Simulation summary

When rhombohedral Al4BAs3Bi2 (R3m, No. 160) is calculated with HSE12, the calculated band gap is 0.00 eV.
We ran HSE06 on orthorhombic Rb2VCl3F (Immm, No. 71) (+1.6% uniaxial strain along [001]) (remark: not the ground state) and found that its calculated band gap is 3.23 eV.
We ran HSE06+D3(BJ) on monoclinic Sb4S2TeSe3 (Pm, No. 6) and found that its calculated band gap is 0.55 eV.
When cubic Ni2CuSb (Fm-3m, No. 225) is calculated with SCAN, the calculated band gap is 0.00 eV.
We ran PBEsol on trigonal TiRe3S5Te3 (P3m1, No. 156) and found that its calculated band gap is 0.00 eV.
When Sb2Se2Te (R-3m) is calculated with M06, the calculated band gap is 1.60 eV.
When Cd2GeSe4 (I-42m) (+2.4% biaxial strain in the (001) plane) is calculated with CAM-B3LYP+SOC, the calculated band gap is 4.56 eV.
We ran LDA on L12 Fe3Pt (Pm-3m) (+3% biaxial strain in the (111) plane) and found that its calculated band gap is 0.00 eV.
We ran PBEsol+DMFT on Zr2VC3 (Immm) and found that its calculated band gap is 0.00 eV.
When ZrO2 (C2/m) (on the lattice of SnO2) is calculated with SOGGA11, the calculated band gap is 4.35 eV. Experimentally, unstrained ZrO2 (P21/c) has a band gap of 5.5 eV.
We ran HSE06 on hexagonal BaTiAs2 (P6_3/mmc, No. 194) (on the lattice of BaHfAs2) and found that its calculated band gap is 0.00 eV.
We ran LDA on rock-salt InSe (+3% uniaxial strain along [001], other dimensions held) and found that its calculated band gap is 0.00 eV. In experiments on unstrained InSe (phase not stated), the band gap is 1.2 eV (direct, bulk).
When defect stannite ZnGa2S4 is calculated with HISS+SOC, the calculated band gap is 3.71 eV.
We ran PBEsol+DMFT on trigonal HfZrNbTe6 (P3m1, No. 156) and found that its calculated band gap is 0.00 eV.
We ran HSE06 on PtCuAl (P-3m1) and found that its calculated band gap is 0.00 eV.
When trigonal Mg2HgZn3Te6 (P3m1, No. 156) is calculated with N12-SX, the calculated band gap is 1.37 eV.
We ran HSE03 on trigonal Al5InAs6 (P-31m, No. 162) (-3% uniaxial strain along [1-100]) and found that its calculated band gap is 0.00 eV.
When tetragonal WMnAl (I4mm, No. 107) (on the lattice of CrMnAl) is calculated with PBEsol, the calculated band gap is 0.00 eV.
We ran HSE06 on rhombohedral Mg3ZnO4 (R-3m, No. 166) (+1.6% uniaxial strain along [1-100]) and found that its calculated band gap is 5.08 eV.
When trigonal SnSeTe (P-3m1, No. 164) (on the lattice of TiSeTe) is calculated with HSEsol, the calculated band gap is 0.00 eV.
We ran HSE06 on tetragonal Nb2VC3 (P4/mmm, No. 123) and found that its calculated band gap is 0.00 eV.
When orthorhombic BaCuAgSnGe (Imm2, No. 44) is calculated with HSEsol, the calculated band gap is 0.00 eV.
When FeB-type HfSi is calculated with r²SCAN+rVV10, the calculated band gap is 0.00 eV.
We ran LAK on EuGe2-type CaSi2 and found that its calculated band gap is 0.00 eV. Measurements on CaSi2 (6-layer polytype, R-3m) find a band gap of 0 eV (metallic, no gap).